DFT results

Rb4HCl3 (P4/mmm), (110)-oriented surface, t_film = 16.2 Å; GGA-PBEsol; z_max − z_min of the slab's atomic positions 13.04 angstrom; minimum interatomic distance 2.925 angstrom
t-hafnium dioxide, (100)-oriented surface, t_film = 8.8 Å; r2SCAN meta-GGA; surface energy γ 1.72 J m-2
PdTeSe (P2_1/c), (010)-oriented surface, t_film = 6.4 Å; r2SCAN meta-GGA (remark: doubtful: it includes the strain energy of another functional's geometry); surface energy γ 0.36 J m-2
FeNiSi4 (R-3m), (11-20) surface, 7.6 Å film; DFT-LDA (remark: doubtful); vacuum work function 4.99 eV
WSSe (P-3m1), isolated sheet, 1-layer slab; HSE06@PBE (remark: doubtful); IP 6.01 eV
Ta6CN2 (P312); DFT-LDA; density of states N(E) averaged over approximately EF ± 0.4 eV 0.319 states/eV per atom
perovskite MgGeO3 (Pnma), (001) surface, 9.9 Å film; WC (remark: doubtful: it includes the strain energy of another functional's geometry); surface energy γ 1.38 J m-2
HfSn3Se2S6 (C2/m); r²SCAN+rVV10 (remark: doubtful); harmonic mean of the directional hole effective masses 0.548 m_e
dirubidium oxide (R-3m), (10-11)-oriented surface, t_film = 18.2 Å; GGA-PBEsol; IP 1.75 eV
lithium magnesium nitride (Pnma), (001)-oriented surface, t_film = 10.0 Å; GGA-PBEsol; computed minimum direct band gap 0.548 eV [measured: bulk LiMgN (alloy, Fm-3m): band gap 3.3 eV]
ordered Mg0.5Zn0.5Se (P6_3mc); HSE06 hybrid DFT; computed minimum direct band gap 2.620 eV
boron nitride (F-43m), (110)-oriented surface, t_film = 9.0 Å; WC; CBM depth below vacuum 4.56 eV [measured: BN (cubic, F-43m): electron affinity -0.3 eV]
TaTiO4 (Cmmm), (010)-oriented surface, t_film = 6.8 Å; GGA-PBE; surface energy γ 0.39 J m-2
BiSbSeTe2 (R3m), sheet, 3 layers; SevenNet-l3i5+D3(BJ) (machine-learned potential); cleaving energy 0.42 J m-2
rock-salt lead(II) selenide, neutral Vac_Pb center, 32-atom supercell, Se-rich conditions; DFT-LDA (remark: doubtful: it includes the strain energy of another functional's geometry); defect formation enthalpy ΔHf 1.85 eV
In2SeS (P-3m1), sheet, 3 layers; optB86b-vdW (remark: doubtful); IP 5.81 eV
LaCe7 (Fm-3m); r²SCAN+SOC; V/N 26.4 A^3/atom
ordered Hf0.5Ti0.5O2 (P2_1/m), (010)-oriented surface, t_film = 3.6 Å; GGA-PBE; CBM depth below vacuum 4.06 eV
Si3GeSn2 (P3m1), neutral Sn_Ge center, pure-element reservoirs, 24-atom supercell; MACE-MPA-0 (machine-learned potential); defect formation enthalpy ΔHf 0.44 eV
Ba4SrCdO6 (Pmmm); PBE+D3; V/N 19.1 A^3/atom
LiHg3 (P6_3/mmc); DFT-LDA; V/N 19.3 A^3/atom
MnFeNi (P3m1); GGA-PBE; density of states N(E) averaged over approximately EF ± 0.2 eV 1.268 states/eV per atom; average band velocity magnitude at EF 2.816 10⁵ m/s
NaLi4ReO6 (C2); r2SCAN meta-GGA; V/N 9.3 A^3/atom
TiAu2 (I4/mmm), (001)-oriented surface, t_film = 8.5 Å; r2SCAN meta-GGA; computed band gap 0.00 eV